Simulation summary

crystal, symmetry, case, observed, theory, remark, result
AgAlO2, P63/mmc, +2% uniaxial strain along [0001], unstrained AgAlO2 (P63/mmc): volume 11.09 Å³/atom (diffraction), DFT (PBEsol), -, cell volume per atom 11.1 Å^3/atom
tetragonal thallium copper selenide (TlCuSe), "P4/nmm, #129", -, -, r2SCAN+rVV10, doubtful: the gap is so narrow that the bands may be crossed or inverted, calculated minimum direct band gap 0.932 eV
NaLiAu2F8, C2/m, +1.2% biaxial strain in the (001) plane, -, DFT (PBEsol), -, strain energy per atom 0.818 meV atom⁻¹; direction-averaged in-plane stress σip (positive for tension) 0.733 GPa
orthorhombic strontium zinc oxide (SrZnO₂), "Pnma, #62", -, -, r2SCAN meta-GGA, -, total (electronic + ionic) dielectric constant 13.1
hexagonal V₄C₂PS, "P-6m2, #187", -, -, DFT (PBEsol), -, bulk modulus 233 GPa
monoclinic Ag-Pd-Ni compound Ag₃PdNi, "P2/m, #10", at 4 GPa, -, HSE12, doubtful: the cell isn't fully relaxed, net magnetization 0.20 Bohr magnetons per atom
tetragonal copper zirconium arsenide (CuZr₂As₃), "P-4m2, #115", -, -, HSE06 hybrid DFT, -, DOS near EF (about ±0.2 eV) 0.243 states/eV per atom; G_VRH 49.99 GPa; Young's modulus (Voigt–Reuss–Hill average) 131.7 GPa; elastic modulus C11 200.9 GPa; elastic modulus C12 91.62 GPa; elastic modulus C13 75.80 GPa
tetragonal lanthanum cobalt iridium germanide (La₂CoIrGe₂), "P-4m2, #115", -, -, r2SCAN+rVV10, -, cell volume per atom 21.3 Å^3/atom